{"compound": "ordered Zr0.5Ti0.5MoSi", "space_group": "P4mm", "method": "PET-MAD-S 1.6 (machine-learned potential)", "V/N [Å³ per atom]": 16.3}
{"compound": "ordered AlAs0.5Sb0.5", "space_group": "P-4m2", "system": "+1.2% biaxial strain parallel to (001)", "method": "rSCAN", "V/N [Å³ per atom]": 26.4}
{"compound": "Lu4SiGe3S4", "space_group": "I-42m", "method": "MACE-MPA-0 (machine-learned potential)", "V/N [Å³ per atom]": 19.2}
{"compound": "Zr2WN", "space_group": "P6_3/mmc", "method": "r2SCAN meta-GGA", "V/N [Å³ per atom]": 16.0}
{"compound": "KNbO3", "space_group": "Amm2", "system": "-0.8% biaxial strain in the (010) plane", "method": "DFT (PBEsol)", "V/N [Å³ per atom]": 12.7, "measured": "unstrained KNbO3 (Amm2): volume 12.94 Å³/atom (diffraction)"}
{"compound": "Au2HgGeTe4", "space_group": "I-42m", "method": "HISS", "V/N [Å³ per atom]": 31.0}
{"compound": "BaSrHgAs2", "space_group": "Cmc2_1", "method": "DFT (PBEsol)", "V/N [Å³ per atom]": 29.3}
{"compound": "Sn2SiC3", "space_group": "Imm2", "method": "r2SCAN meta-GGA", "V/N [Å³ per atom]": 13.9}
{"compound": "Mg5ZnTe6", "space_group": "P-31m", "method": "HSE06 hybrid DFT", "V/N [Å³ per atom]": 25.7}
{"compound": "Al2C3N6", "space_group": "R-3c", "method": "SevenNet-l3i5 (machine-learned potential)", "V/N [Å³ per atom]": 11.0}
{"compound": "Cu3InGa2Te6", "space_group": "Cm", "method": "PET-OMAD-S (machine-learned potential)", "V/N [Å³ per atom]": 27.9}
{"compound": "NaLaGeO4", "space_group": "P4/nmm", "method": "DFT (PBEsol)", "V/N [Å³ per atom]": 12.6}
{"compound": "SrZn2", "space_group": "I41/amd", "method": "DFT (PBEsol)", "V/N [Å³ per atom]": 24.5, "measured": "SrZn2 (Imma): volume 24.28 Å³/atom (diffraction)"}
{"compound": "LiYCl4", "space_group": "C2/m", "method": "HSE06+D3", "V/N [Å³ per atom]": 25.8}
{"compound": "B2 CoAl", "space_group": "Pm-3m", "system": "+2% biaxial strain in the (111) plane", "method": "MS-PBEl", "V/N [Å³ per atom]": 11.7}
{"compound": "GaO", "space_group": "Immm", "method": "DFT (PBEsol)", "V/N [Å³ per atom]": 13.4}